First-principles data

| Crystal | Case | Functional | Volume [Å^3/atom] | observed |
|---|---|---|---|---|
| altaite (PbTe) | +2.4% biaxial strain in the (111) plane | GFN1-xTB (tight binding) | 30 | unstrained PbTe (Fm-3m): volume = 33.61 Å³/atom (298 K, diffraction) |